First-principles data

| Formula | Symmetry | System | Method | Remark | Result | measured |
|---|---|---|---|---|---|---|
| PtSeTe | P3m1, no. 156 | - | DFT-PBEsol | - | lattice constant a 3.914 Å; length of lattice vector c 4.933 Å | - |
| scheelite-type PbWO4 | I41/a, no. 88 | - | DFT-PBEsol | - | lattice constant a 5.464 Å; length of lattice vector c 11.91 Å; density 8.499 g/cc; mean nearest-neighbour distance 1.932 Å; shortest nearest-neighbor distance 1.800 Å | a = 5.432, c = 12.048 Å (290 K, diffraction), density = 8.24 g/cm³ |
| CuPt-ordered GaAlAs2 | - | substitutional germanium impurity at the arsenic site (next to 3 Al and 1 Ga), site fraction 1/14 | DFT-PBE | - | lattice constant a 4.065 Å; length of lattice vector c 20.03 Å; average distance from the impurity site to the 4 nearest atoms 2.468 Å; volumetric strain based on volume per atom 0.415 % | - |
| In3GaAl2N6 | P1, no. 1 | substitutional phosphorus impurity at the nitrogen site (site 2 of 6), site fraction 1/12 | DFT-r2SCAN | - | lattice constant a 3.350 Å; lattice constant b 5.447 Å; length of lattice vector c 9.127 Å; mean separation between the doped site and its nearest neighbour (NN) 2.211 Å; volumetric strain based on volume per atom 4.995 % | - |
| InGaZnO4 | R3m | Si substituting for In, 1 in 4 | DFT-PBEsol | - | lattice constant a 3.273 Å; length of lattice vector c 25.66 Å; average distance from the impurity site to the 6 nearest atoms 1.862 Å; volumetric strain based on volume per atom -3.187 % | - |
| Li6CuAl | P-6m2 | - | DFT-r2SCAN | doubtful | lattice constant a 5.659 Å | - |
| AlGa2N3 | Imm2, no. 44 | - | DFT-r2SCAN | - | lattice constant a 3.151 Å; lattice constant b 9.452 Å; length of lattice vector c 4.451 Å; density 5.221 g/cc; mean nearest-neighbour distance 1.907 Å; shortest nearest-neighbor distance 1.885 Å | - |
| KRbAu2 | Fm-3m, no. 225 | substitutional barium impurity at the rubidium site, dopant: Ba, 25% | DFT-r2SCAN | - | lattice constant a 8.012 Å; average distance from the impurity site to the 8 nearest atoms 3.315 Å; volumetric strain based on volume per atom -0.905 % | - |
| corundum-type In2O3 | R-3c, no. 167 | substitutional silicon impurity at the indium site, site fraction 1/12 | DFT-r2SCAN | - | lattice constant a 5.464 Å; length of lattice vector c 14.48 Å; average distance from the impurity site to the 6 nearest atoms 1.865 Å; volumetric strain based on volume per atom -2.663 % | - |
| marcasite-type FeP2 | Pnnm | - | DFT-r2SCAN | - | lattice constant a 4.924 Å; lattice constant b 5.630 Å; length of lattice vector c 2.716 Å; density 5.196 g/cc; mean nearest-neighbour distance 2.236 Å; shortest nearest-neighbor distance 2.234 Å | a = 4.99 Å (oP6, on the paper's own axes), density = 5.11 g/cm³ (loellingite, 298 K) |
| tetragonal SrHfO3 | - | - | DFT-PBE | - | lattice constant a 5.789 Å; length of lattice vector c 8.348 Å; density 7.459 g/cc; mean nearest-neighbour distance 2.199 Å; shortest nearest-neighbor distance 2.087 Å | SrHfO3 (perovskite): density = 7.74 g/cm³ (from unit-cell volume) |
| InAlAsSb | R3m, no. 160 | - | DFT-PBE | - | lattice constant a 4.385 Å; length of lattice vector c 21.36 Å; density 4.741 g/cc; mean nearest-neighbour distance 2.582 Å; shortest nearest-neighbor distance 2.479 Å | - |
| beta-NaFeO2-type LiGaSe2 | - | - | DFT-PBEsol | - | lattice constant a 6.879 Å; lattice constant b 8.284 Å; length of lattice vector c 6.578 Å | a = 6.832, b = 8.237, c = 6.535 Å (diffraction, on the paper's own axes) |
| beta-brass (CuZn) | Pm-3m | Li substituting for Zn, 6.25% Li | DFT-r2SCAN | - | lattice constant a 2.921 Å; average distance from the impurity site to the 8 nearest atoms 2.540 Å; volumetric strain based on volume per atom -0.198 % | - |
| NbWS4 | Cm | - | PBE+D3(BJ) | - | lattice constant a 11.91 Å; lattice constant b 3.229 Å; length of lattice vector c 5.610 Å; density 6.316 g/cc; mean nearest-neighbour distance 2.417 Å; lattice angle β of the conventional cell 99.19 degrees | - |
| Si4Ge3C | P-43m, no. 215 | - | DFT (LDA) | - | lattice constant a 5.194 Å | - |
| NbWS2Se2 | P3m1 | Fe substituting for Nb, 1 in 4 | PBE+D3(BJ) | - | lattice constant a 3.250 Å; length of lattice vector c 12.32 Å; average distance from the impurity site to the 6 nearest atoms 2.385 Å; volumetric strain based on volume per atom -2.389 % | - |
| VFeBr6 | R3, no. 146 | - | rev-vdW-DF2 | not the ground state | lattice constant a 6.370 Å; length of lattice vector c 18.02 Å; density 4.612 g/cc; mean nearest-neighbour distance 2.515 Å; average spacing between adjacent layers 6.006 Å | - |
| Ti4AlN3 MAX phase | - | substitutional arsenic impurity at the nitrogen site (site 1 of 2), dopant: As, 4.17% | DFT-PBE | - | lattice constant a 3.024 Å; length of lattice vector c 23.54 Å; average distance from the impurity site to the 6 nearest atoms 2.318 Å; volumetric strain based on volume per atom 2.342 % | - |
| 4H-Ge | P63/mmc | - | DFT-r2SCAN | - | lattice constant a 4.005 Å; length of lattice vector c 13.14 Å | a = 3.99, c = 13.107 Å (4-layer polytype, powder X-ray diffraction refinement) |
| NaFeO2 | C2/m | Pb substituting for Na, 1 in 8 | DFT-PBE | - | lattice constant a 5.407 Å; lattice constant b 3.047 Å; length of lattice vector c 5.738 Å; average distance from the impurity site to the 6 nearest atoms 2.459 Å; volumetric strain based on volume per atom 3.307 % | - |
| GeSi3 | Pm | Al substituting for Ge (site 1 of 3), 1 in 6 | DFT-PBEsol | - | lattice constant a 6.734 Å; lattice constant b 3.886 Å; length of lattice vector c 9.579 Å; average distance from the impurity site to the 4 nearest atoms 2.430 Å; volumetric strain based on volume per atom 0.602 % | - |
| InScSe3 | P63/mmc, no. 194 | - | DFT-PBEsol | - | lattice constant a 4.307 Å; length of lattice vector c 16.25 Å; density 5.046 g/cc; mean nearest-neighbour distance 2.643 Å; shortest nearest-neighbor distance 2.487 Å | - |
| Zn2SSe | C222, no. 21 | biaxial ε_∥ = +0.75% in (110) ∥ {100}_cubic | DFT-PBE | - | lattice constant a 5.527 Å; lattice constant b 5.634 Å; length of lattice vector c 5.630 Å | - |
| Mg2TiSnO6 | R3, no. 146 | - | DFT-PBEsol | - | lattice constant a 5.171 Å; length of lattice vector c 13.96 Å | - |
| BiNbC2 | R3m, no. 160 | - | PBE+D3(BJ) | - | lattice constant a 3.456 Å; length of lattice vector c 21.16 Å; density 7.416 g/cc; mean nearest-neighbour distance 2.117 Å; average spacing between adjacent layers 7.054 Å | - |
| GaAlO3 | Cm, no. 8 | substitutional zinc impurity at the gallium site (6-fold site), site fraction 1/6 | DFT-PBEsol | - | lattice constant a 12.11 Å; lattice constant b 2.982 Å; length of lattice vector c 5.724 Å; average distance from the impurity site to the 6 nearest atoms 2.059 Å; volumetric strain based on volume per atom 0.557 % | - |
| Sr2Ag5Zn5 | P6mm, no. 183 | substitutional palladium impurity at the silver site (6-fold site), dopant: Pd, 6.67% | DFT-PBE | - | lattice constant a 5.711 Å; length of lattice vector c 8.787 Å; average distance from the impurity site to the 6 nearest atoms 2.761 Å; volumetric strain based on volume per atom -0.675 % | - |
| B20 CoSi | - | substitutional arsenic impurity at the silicon site, site fraction 1/16 | DFT-PBEsol | - | lattice constant a 4.400 Å; average distance from the impurity site to the 13 nearest atoms 2.551 Å; volumetric strain based on volume per atom 0.915 % | - |
| CdZn3S3Se | Cm | - | DFT-PBEsol | - | lattice constant a 6.771 Å; lattice constant b 3.909 Å; length of lattice vector c 13.10 Å; density 4.702 g/cc; mean nearest-neighbour distance 2.363 Å; average nearest-neighbor distance around Se (CN = 4) 2.426 Å | - |
| ZrHg3 | Pm-3m | - | DFT-PBEsol | - | lattice constant a 4.369 Å | a = 4.365 Å (ordered Cu3Au type) |
| delta-MoN | P63mc | - | DFT-PBEsol | - | lattice constant a 5.684 Å; length of lattice vector c 5.620 Å | a = 5.725, c = 5.608 Å (hexagonal, superstructure cell with doubled axes) |